Within HSE, Ag₁₅CuBe₈Ge₈O₃₂ (space group No. 82) is found to have a calculated electronic band gap of 1.21 eV.

Within evGW0, CdSc4Hf(AsO4)6 (space group Imm2) is found to have a calculated electronic band gap of 6.50 eV.

Ca2Si3O8 (space group P21/c) was studied in HSE, where its calculated electronic band gap equals 6.19 eV.

orthorhombic Pr₂SiO₄Te (start: r²SCAN) was studied in GW (G₀W₀@r2SCAN) (remark: 4f levels left out), where its calculated electronic band gap equals 3.69 eV.

Li6Rh4Pt8Ge3Si3 (space group C2/m) was studied in r²SCAN, where its calculated electronic band gap equals 0.00 eV.

the Mg-Ni-Pt compound Mg₄Ni₃Pt₉ (space group No. 221) was studied in BEEF-vdW, where its calculated electronic band gap equals 0.00 eV.

fluorite-type MgF₂ (space group No. 225) was studied in HSE, where its calculated electronic band gap equals 8.71 eV. As measured, MgF2 (P42/mnm) has a band gap of 12.0 eV.

the cobalt tin bromide CoSn₃Br₃ (space group No. 11) was studied in HSE, where its calculated electronic band gap equals 0.00 eV.

BaTiP2 (space group P4/nmm) was studied in r²SCAN, where its calculated electronic band gap equals 0.00 eV.

Within HSE, BiAs3O6 (space group P4332) is found to have a calculated electronic band gap of 4.38 eV.

Within HSE, FeSi15H14 (space group P1) is found to have a calculated electronic band gap of 1.84 eV.

Within HSE, the iron tin selenide Fe₈SnSe₁₈ (space group No. 58) is found to have a calculated electronic band gap of 0.33 eV.

Within HSE, BiInO4 (space group P2/c) is found to have a calculated electronic band gap of 1.11 eV.

Be₄Al₆O₁₂S (space group No. 217) was studied in HSE, where its calculated electronic band gap equals 5.48 eV.

Within r2SCAN+rVV10, the mercury cadmium indium selenide HgCd₃In₈Se₁₆ (space group No. 111) is found to have a calculated electronic band gap of 1.28 eV.

the lithium radium bismuth selenide LiRa₂BiSe (space group No. 194) was studied in HSE, where its calculated electronic band gap equals 1.33 eV.

SrC₂-I was studied in DD-RSH-CAM with spin-orbit coupling, where its calculated electronic band gap equals 4.47 eV.

Within HSE, α-Li₂IrO₃ (space group No. 12) is found to have a calculated electronic band gap of 1.52 eV. As measured, Li2IrO3 (C2/m) has a band gap of 0.34 eV (optical conductivity onset).

Within BEEF-vdW, CsTh₆Al₇Ge₂Si₉ (space group No. 187) is found to have a calculated electronic band gap of 0.00 eV.

GeMo₇Si₁₆O₄₈ (space group No. 3) was studied in r2SCAN+U, where its calculated electronic band gap equals 1.66 eV.

Zr₂N₂Te (space group No. 164) was studied in r²SCAN, where its calculated electronic band gap equals 0.00 eV.

the calcium lanthanum germanide Ca₅LaGe₃ (space group No. 44) was studied in r²SCAN, where its calculated electronic band gap equals 0.00 eV.

SrCaLaCu₂ZnSi₃ (space group No. 186) was studied in r²SCAN, where its calculated electronic band gap equals 0.00 eV.

Within HSE, La₂₃CmCu₂₃AuBi₃₂ (space group No. 1) is found to have a calculated electronic band gap of 0.47 eV.

Within vdW-DF-cx, Pt2B (space group P-3m1) is found to have a calculated electronic band gap of 0.00 eV.

MgWO4 (space group Pbcn) was studied in r²SCAN, where its calculated electronic band gap equals 3.76 eV. Measurements on MgWO4 (P2/c) find an optical gap of 4.17 eV (at an unstated temperature, by ultraviolet–visible spectroscopy, on a sample made by solid-state reaction).

Within r²SCAN, the yttrium tantalum tungsten oxide Y₅TaWO₁₂ (space group No. 5) is found to have a calculated electronic band gap of 1.39 eV.

Within GGA-PBEsol, the Cu-Sn compound Cu₆Sn₅ (space group No. 12) is found to have a calculated electronic band gap of 0.00 eV. In experiments on Cu6Sn5 (phase not stated), the band gap is 0 eV (metallic, no gap).

Within r²SCAN, CeTh2C6 (space group C2/c) is found to have a calculated electronic band gap of 0.00 eV.

sulvanite-type Cu₃TaS₄ was studied in DD-r2SCANH with spin-orbit coupling, where its calculated electronic band gap equals 3.20 eV. In the lab, it shows an optical gap of 2.7 eV (at an unstated temperature, by optical absorption).

Within r2SCAN+U, the magnesium molybdenum oxide Mg₁₁Mo₁₂O₄₈ (space group No. 2) is found to have a calculated electronic band gap of 0.79 eV.

Sr16PtSn7O32 (space group P2/m) was studied in r2SCANh, where its calculated electronic band gap equals 3.67 eV.